| compound | symmetry | case | experiment | method | mean atomic volume [Å3/atom] |
|---|---|---|---|---|---|
| rock-salt PbSe | Fm-3m | (111) in-plane biaxial strain of -1.5% | unstrained PbSe (Fm-3m): volume 28.71 Å³/atom (diffraction) | SCAN | 28.6 |
| tetragonal ordered Mg0.5Zn0.5O | P4/mmm | (110) in-plane biaxial strain of +1.6% | - | DFT-r2SCAN | 9.7 |